Calculated properties

According to DFT (LDA), Y2BiO2 (I4/mmm, No. 139) has a DOS near EF (about ±0.2 eV) of 0.118 states/eV per atom.
At the DFT-r2SCAN level, Y2MnFe3Al4C2 (Fmmm) shows a K0 of 158 GPa.
According to DFT-HSE06, L21 NbFe2Al (+2% biaxial strain in the (110) plane) has a volume per atom of 12.9 Å³ per atom.
At the DFT (LDA) level, ScNiC2 (Amm2) shows a formation enthalpy of -0.40 eV/atom.
According to DFT (LDA), Sn2GeSe2S (Cm, No. 8) (remark: doubtful: it includes the strain energy of another functional's geometry) has an E_mix (ref. Sn2GeSe3 and Sn2GeS3, both P3m1) of 5.283 meV atom⁻¹.
At the DFT-PBEsol level, Rb2CaThO4 (P2/m, No. 10) (+3.6% biaxial strain in the (010) plane) shows a volume per atom of 19.1 Å³ per atom.
At the DFT-HSE06 level, CaYZn2 (Fm-3m) shows a DOS near EF (about ±0.2 eV) of 0.503 states/eV per atom and an average vF of 6.600 10⁵ m/s.
According to r²SCAN+rVV10, Cs2SrMnI4Br2 (I4/mmm) has a volume per atom of 41.3 Å³ per atom.
According to DFT-r2SCAN, In2AlNSb2 (P3m1, No. 156) (at 4 GPa) has a DOS near EF (about ±0.2 eV) of 0.159 states/eV per atom, a direction-averaged ωp of 2.284 eV, a Drude plasma frequency for light polarized in the basal plane of 2.490 eV, a free-carrier plasma energy in the c direction of 1.803 eV, a direction-averaged resistivity scaling figure of merit (ρ0λ) of 57.19 10⁻¹⁶ Ω m² and a ρλ perpendicular to the c-axis of 49.35 10⁻¹⁶ Ω m².
At the DFT-PBEsol level, Ti2HfZn (I4/mmm) shows a C13 of 75.68 GPa, a C33 of 175.7 GPa, a C44 of 56.52 GPa, a direction-averaged ωp of 2.584 eV, a Drude plasma frequency for light polarized in the basal plane of 2.618 eV and a free-carrier plasma energy in the c direction of 2.514 eV.
At the DFT-PBEsol level, K2BaMo2O8 (R-3m, No. 166) (-2% uniaxial strain along [1-100]) shows a wavenumber of the lowest-lying optical phonon at the Brillouin zone centre (negative if imaginary) of -39.22 cm-1, a mean electronic dielectric constant ε∞ of 3.147 and a n∞ (orientational average) of 1.774.
At the OFR2 level, L10 MnRh (P4/mmm) shows a formation enthalpy of -0.23 eV/atom.
At the DFT-r2SCAN level, RhCu2Al4 (Cmmm, No. 65) shows a formation enthalpy of -0.54 eV/atom.
At the r²SCAN+SOC level, L12 ZrAl3 shows a volume per atom of 17.0 Å³ per atom. In the lab, ZrAl3 (I4/mmm) shows a volume of 17.34 Å³/atom (diffraction).
According to r²SCAN+D3(BJ)-ATM, ordered MgZn0.5Cd0.5HfO4 (Imm2, No. 44) (on the lattice of Mg2ZnCdPt2O8) has a calculated bandgap of 3.89 eV.
At the DFT-r2SCAN level, ScTlSnBr6 (P312) (-0.75% uniaxial strain along [1-100]) shows a mean electronic dielectric constant ε∞ of 4.139 and a n∞ (orientational average) of 2.034.